Calculated properties

trigonal TaSnS3Te (space group P3m1); PBE+D3(BJ); volume per atom 22.0 Å^3/atom
monoclinic ordered Sc0.125Al0.875N (space group Cm); MACE-MPA-0 (machine-learned potential); volume per atom 11.1 Å^3/atom
monoclinic Ga3AlP3As (space group Cm), +1.5% biaxial strain in the (001) plane; PET-OMat-S (machine-learned potential); volume per atom 22.0 Å^3/atom
monoclinic ordered Sn0.5Si0.5O2 (space group P2), -2% biaxial strain in the (001) plane; PBE; volume per atom 15.1 Å^3/atom
tetragonal moly disilicide; PBE; volume per atom 13.6 Å^3/atom; vs experimental value: volume 13.42 Å³/atom (diffraction)
cubic Cs2PbGeBr6 (space group Fm-3m); PBEsol; volume per atom 36.4 Å^3/atom
trigonal ordered In0.375Al0.625As (space group P3m1); r2SCAN; volume per atom 24.9 Å^3/atom
rhombohedral ordered InSe0.5S0.5 (space group R3m); SevenNet-l3i5+D3(BJ) (machine-learned potential); volume per atom 28.3 Å^3/atom
Hf3TiN4 (space group Pm-3m), +0.5% uniaxial strain along [111]; PBE; volume per atom 11.4 Å^3/atom
cubic ordered Sc0.25Ga0.75N (space group Pm-3m), +1.5% biaxial strain in the (110) plane; GFN1-xTB (tight binding); volume per atom 10.0 Å^3/atom
monoclinic In2AlN3 (space group Cm); PBEsol; volume per atom 13.7 Å^3/atom
zinc-blende GaSb (space group F-43m), +1% biaxial strain in the (001) plane; PBEsol; volume per atom 28.8 Å^3/atom